DFT results

rhodium aluminide (No. 194) by r2SCAN → e-ph resistivity at room temperature (I ∥ ab) 11.30 uOhm cm, phonon contribution to the c-axis resistivity at room temperature 6.813 uOhm cm, λe-ph 0.333, electron mean free path λ (300 K) 9.128 nm
hcp scandium, -3% strain applied along the [0001] axis by r2SCAN → e-ph resistivity at room temperature (I ∥ ab) 69.27 uOhm cm, phonon contribution to the c-axis resistivity at room temperature 28.53 uOhm cm, λe-ph 0.570, electron mean free path λ (300 K) 2.189 nm [experiment: unstrained Sc (P63/mmc): resistivity 70.9 μΩ cm (in the basal plane, 295 K, handbook value); unstrained Sc (hcp, P63/mmc): resistivity 30 μΩ cm (along c, 298 K)]
shandite-type Ni3Sn2S2 (No. 166), -2.4% strain applied along the [0001] axis by PBEsol → e-ph resistivity at room temperature (I ∥ ab) 32.96 uOhm cm, phonon contribution to the c-axis resistivity at room temperature 68.93 uOhm cm, λe-ph 0.377, electron mean free path λ (300 K) 6.277 nm [experiment: unstrained Ni3Sn2S2 (R-3m): resistivity 40 μΩ cm (polycrystal, 98% dense, 300 K, Linseis LSR3-800)]
TiRhAl2 (P3m1), on the lattice of TiAgAl2 by PBEsol (remark: doubtful) → e-ph resistivity at room temperature (I ∥ ab) 93.24 uOhm cm, phonon contribution to the c-axis resistivity at room temperature 194.9 uOhm cm, λe-ph 1.487, electron mean free path λ (300 K) 1.111 nm